Calculated properties

Ni16Si15CO48 [P1, #1] | r2SCAN+U | calculated density: 4.20 g/cm^3
CuHg2AlS4 [I-4, #82] | r2SCAN | calculated density: 5.91 g/cm^3 | decomposition energy (negative if stable): 17 meV per atom | cohesive energy per atom: 3.11 eV per atom
La7Ag8GaO16 [Cm, #8] | B3LYP | calculated density: 5.80 g/cm^3 | decomposition energy (negative if stable): 65 meV per atom
Li2HfWO6 [R3, #146] | r2SCAN | calculated density: 7.39 g/cm^3 | decomposition energy (negative if stable): 41 meV per atom | cohesive energy per atom: 6.25 eV per atom
AgScSeS [R3m] | r2SCAN+rVV10 | calculated density: 4.97 g/cm^3 | decomposition energy (negative if stable): 29 meV per atom | cohesive energy per atom: 4.64 eV per atom
monoclinic yttrium oxytungstate | r2SCAN | calculated density: 6.79 g/cm^3 | decomposition energy (negative if stable): -50 meV per atom | cohesive energy per atom: 7.02 eV per atom; vs experiment: Y2WO6 (P21/m): density = 6630 kg/m³
beta-LaYbS3 | r2SCAN+rVV10 | calculated density: 5.74 g/cm^3 | decomposition energy (negative if stable): 52 meV per atom | cohesive energy per atom: 5.46 eV per atom | total DOS at the Fermi energy: 0.13 per eV per atom; vs experiment: LaYbS3 (α, YScS3 type, Pna21): density = 5.57 g/cm³ (single crystal, X-ray)
Ba2GaSnN [P21/m, #11] | r2SCAN | calculated density: 5.36 g/cm^3 | decomposition energy (negative if stable): -17 meV per atom | cohesive energy per atom: 3.76 eV per atom
CaMg(AsO4)F [C2/c, #15] | r2SCAN | calculated density: 3.80 g/cm^3 | decomposition energy (negative if stable): -30 meV per atom | cohesive energy per atom: 5.09 eV per atom; vs experiment: density = 3.77 g/cm³ (tilasite, single crystal)
4H-carborundum [P63mc, #186] | r2SCAN | calculated density: 3.23 g/cm^3 | decomposition energy (negative if stable): -294 meV per atom | cohesive energy per atom: 6.44 eV per atom; vs experiment: density = 3.21 g/cm³ (4H); SiC (F-43m): cohesive energy = 6.48 eV per atom (with the zero-point energy taken out)
NdVO3 [P21/m, #11] | r2SCAN+U | calculated density: 6.79 g/cm^3 | decomposition energy (negative if stable): -106 meV per atom; vs experiment: NdVO3 (perovskite, Pnma): density = 6.868 g/cm³ (from unit-cell volume)
Ca16Cr15O42(SO6) [P-1, #2] | r2SCAN+U | calculated density: 4.41 g/cm^3 | decomposition energy (negative if stable): 86 meV per atom